RbAlAs2O7 (P-1): theory against experiment

Density. In the lab it is 3.9 g/cm³ (triclinic, directly measured, uncertainty 0.3). Calculations give 4.06 g/cm³ with r2SCAN meta-GGA.

Volume. Measurements give 13.80 Å³/atom (diffraction). Calculations give 13.92 Å³/atom with r2SCAN meta-GGA.